AM05 run on NbWO4 (space group Cmmm, no. 65) finished: volume = 11.3 Å³ per atom
MACE-MPA-0 (machine-learned potential) run on cubic BaFeO3, biaxially strained by +0.5% in the (001) plane finished: volume = 13.1 Å³ per atom [experiment: unstrained BaFeO3 (R3m): volume = 13.08 Å³/atom (293 K, diffraction)]